Crystal; Space group; Case; Functional; Remark; Result; measured
lithium hexafluoroaurate (LiAuF6); No. 148; +1.6% isotropic strain within the (0001) plane; r2SCAN; -; lowest optical phonon at the zone centre (negative if imaginary) 120.4 cm⁻¹; -
rutile-type silica; -; -; PBE; -; calculated smallest direct gap 5.040 eV; optical gap 8.75 eV (single crystal, 290 K, optical absorption threshold)
HfZr; P-6m2; -; r2SCAN; without LO-TO splitting; highest zone-center phonon frequency 121 cm-1; -
tantala (Ta2O5); No. 65; initial space group P2/m; HSE06@PBE; -; calculated band gap 4.00 eV; Ta2O5 (phase not stated): band gap 3.85 eV (crystalline)
indium gallium selenide (InGaSe2); No. 160; -; PBEsol+D3(BJ); -; "hole mass (harmonic mean over directions) 0.101 m_e; shear modulus (Hill average) 20.99 GPa; Young's modulus (Hill average) 52.84 GPa; elastic constant C11 81.19 GPa; elastic constant C12 25.83 GPa"; -
aluminum antimonide (AlSb); -; -2.4% strain along [110], no Poisson relaxation; HSE06; -; calculated band gap 1.65 eV; unstrained AlSb (zincblende, F-43m): band gap 1.62 eV
PbS; P63/mmc; started as NiAs type; rev-vdW-DF2; -; bulk modulus 55 GPa; PbS (galena, Fm-3m): bulk modulus 62.2 GPa (single crystal, 298 K, from single-crystal elastic constants)
quartz-type gallium phosphate; -; -; AM05; -; volume 13.5 Å³/atom; volume 12.60 Å³/atom (173 K, diffraction)
intermetallic Ba3MnAg10; No. 71; -; PBE; -; "lattice constant a 4.847 Å; lattice constant b 9.884 Å; lattice constant c 14.60 Å"; -
As4S3Te3; -; isolated sheet; PBE; -; ionization energy 4.80 eV; -
In3Ga3NAs5; No. 6; -; MS2; -; volume 23.1 Å³/atom; -
InBN2; No. 156; -; PBEsol; -; "lattice constant a 3.035 Å; lattice constant c 5.181 Å; density 6.174 g/cm³; mean distance to the nearest neighbour 1.701 Å"; -
indium gallium nitride (InGaN2); No. 156; -; WC; doubtful: the gap is so narrow that the bands may be inverted; hole mass (harmonic mean over directions) 0.111 m_e; -
hafnium tungsten oxide (HfWO5); No. 31; -; PET-OMAD-S (machine-learned potential); -; volume 14.1 Å³/atom; -
hafnium zirconium nitride (HfZrN2); No. 123; -; LDA; -; formation energy -2.18 eV/atom; -
L21 TiFe2Sn; -; -; PBEsol; -; "lattice constant a 5.959 Å; density 8.737 g/cm³; mean distance to the nearest neighbour 2.580 Å; shortest distance from Sn to its first shell of neighbours 2.580 Å; longest distance from Sn to its first shell of neighbours 2.580 Å"; a = 6.063 Å (powder, 295 K)